Computed values

TiHf₂TaSi₄ [Pmmm] by DFT-PBEsol -> density of states within about 0.2 eV of the Fermi level 0.528 states/eV per atom
CoCu [P3m1], -1.5% biaxial strain parallel to (0001) by WC -> density of states within about 0.2 eV of the Fermi level 0.703 states/eV per atom, spin polarisation near the Fermi level -50.70 %, largest spin moment on one atom 1.627 μB
BAlN₂ [P3m1] by DFT (LDA) -> density 3.409 g/cm³, mean distance to the nearest neighbour 1.629 Å, lattice constant a 2.827 Å, lattice constant c 4.632 Å, mean distance from the B site to its 4 nearest neighbours 1.662 Å
ZrTi3N4 [Pm-3m] by DFT (LDA) -> volume 10 Å³/atom
MoSb [P-6m2] by DFT (LDA) -> lowest optical phonon at the zone centre (negative if imaginary) 243.4 cm⁻¹
NaLaSn2O6 [I-42m] by mBJ (remark: doubtful) -> hole mass (harmonic mean over directions) 2.304 m_e
NbTi₃O₈ [Pmm2], -2.4% biaxial strain parallel to (010) by MACE-MPA-0 (machine-learned potential) -> energy relative to the unstrained cell 10.17 meV/atom, mean in-plane stress, positive in tension -3.828 GPa
magnesium silicon nitride [P3m1] by GW (G0W0 from PBE) -> calculated smallest direct gap 2.942 eV; vs lab value: MgSiN2 (Pna21): smallest direct gap = 6.35 eV (film, optical transmittance)
In₂Al₃BN₆ [Cm] by DFT-PBEsol -> volume 11 Å³/atom
FePt3Ni2 [Pmmm] by EAM (force field) -> shear modulus (Hill average) 55.95 GPa, Young's modulus (Hill average) 154.3 GPa
ellisite (Tl₃AsS₃), at a pressure of 6 GPa by DFT-r2SCAN -> change in volume -15.45 %
Ba₂TiPbO₆ [P4/mmm] by MACE-MPA-0+D3(BJ) (machine-learned potential) -> energy of formation -2.6 eV/atom
TaNb3C2N2 [I4/mmm], -1.5% biaxial strain in the (001) plane, other dimensions held by PET-OMat-S (machine-learned potential) -> energy relative to the unstrained cell 12.79 meV/atom, mean in-plane stress, positive in tension -12.83 GPa
Mo₄Nb₂N₃ [C2/m] by DFT-PBEsol (remark: doubtful: it includes the strain energy of another functional's geometry) -> energy of formation -0.7 eV/atom
CdZn5S6 [Cm], +0.8% biaxial strain in the (100) plane by PET-OMat-S (machine-learned potential) -> volume 21 Å³/atom
L12 Pt₃Ni, biaxially strained by +1% in the (001) plane, cell otherwise fixed by SevenNet-l3i5 (machine-learned potential) -> energy relative to the unstrained cell 4.503 meV/atom, mean in-plane stress, positive in tension 4.811 GPa
ordered CdS₀.₅Se₀.₅ [P3m1] by vdW-DF-C09 -> calculated band gap 0.7 eV
Hf2Ti2S4TeSe3, sheet, +1.5% uniaxial strain along a shortest lattice vector, other dimensions held by revPBE (remark: doubtful) -> ionization energy 5.4 eV
KNi₂P₄ [Fddd] by DFT-PBE -> net moment 0.0 μB/atom
MnNi [Amm2] by DFT-PBEsol -> lattice constant a 4.008 Å, lattice constant b 2.507 Å, lattice constant c 4.262 Å, density 8.812 g/cm³, mean distance to the nearest neighbour 2.459 Å
YHfCoNi [Pmc21], +1.6% uniaxial strain along [100] by DFT-PBE -> longest distance from Ni to its first shell of neighbours 2.818 Å, mean transverse strain -0.749 %
WS2, sheet by HSE06@PBE -> calculated band gap 2.5 eV
YSc₂InN₄ [I-4m2], +2.25% biaxial strain parallel to (001) by DFT-PBEsol -> lattice constant a 4.732 Å, lattice constant c 9.112 Å, density 5.691 g/cm³, mean distance to the nearest neighbour 2.235 Å, shortest distance from N to its first shell of neighbours 2.185 Å, longest distance from N to its first shell of neighbours 2.371 Å
ordered In₀.₇₅Ga₀.₂₅Se [P3m1], uniaxial [1-100] strain of +0.75% by PBE+D3(BJ) (remark: doubtful: the gap is so narrow that the bands may be inverted) -> mean electron mass 0.07 m_e